Computed values

- SrMg3O4 (Pm-3m): DFT-r2SCAN atomic volume 12 Å3/atom
- Ag8Ga7AlO16 (#166): DFT-HSE06 density 7.12 g/cm3, energy relative to the most stable decomposition products 3 meV/atom
- SnGe2O6 (C2/c): DFT-HSE06 computed minimum vertical gap between the valence and conduction bands 4.33 eV
- SrY2O4 (#62): an estimate of Ce³⁺'s light (PBEsol ΔSCF and a learned potential's force constants) estimated Ce³⁺ Stokes shift 0.27 eV, estimated FWHM of each of the two Ce³⁺ emission bands at 300 K 222 meV
- SrMg2Ga2N4 (C2/m): r2SCAN+U ΔSCF, scaled to measurement predicted lowest Ce³⁺ 4f → 5d excitation energy 2.42 eV
- TmNi3Ga2(30-31) surface (#191), spin polarisation off: DFT-r2SCAN γ_surf 1.7 J m-2
- Ta2Mo (I4/mmm), (110) surface: r2SCAN+rVV10 work function 4.8 eV
- Ag2SiS3 (#36): DFT-r2SCAN density 4.42 g/cm3, energy relative to the most stable decomposition products 12 meV/atom, cohesive energy 3.67 eV per atom [experimental value: Ag2SiS3 (monoclinic, P21/c): density = 4.3988 g/cm³ (calculated from X-ray cell)]
- Pt5Al3 (Pbam): DFT-r2SCAN atomic volume 15 Å3/atom
- ZrS3 (P21/m): DD-r2SCANH with spin-orbit coupling DD-r2SCANH minimum direct gap minus fundamental gap 0.09 eV
- BaCaFeN2 (#12): DFT-r2SCAN K0 57 GPa
- La3O3Se (#12): DFT-r2SCAN density 5.92 g/cm3, energy relative to the most stable decomposition products 86 meV/atom, cohesive energy 6.48 eV per atom
- CuAs2O6 (#12): DFT-r2SCAN largest atomic magnetic moment 0.73 μB, net magnetization 0.00 T, FM stabilisation energy against the most favourable competing order -13 meV per magnetic atom
- ErZr2Fe9 (#166): DFT-r2SCAN (remark: 4f levels left out) computed electronic band gap 0.0 eV
- Ni5SiB (#9): DFT-r2SCAN density 7.78 g/cm3, energy relative to the most stable decomposition products 70 meV/atom, cohesive energy 5.18 eV per atom, density of states at the Fermi level 0.46 per eV per atom
- Ag2SnSe3(010) surface (#9): r2SCAN+rVV10 γ_surf 0.6 J m-2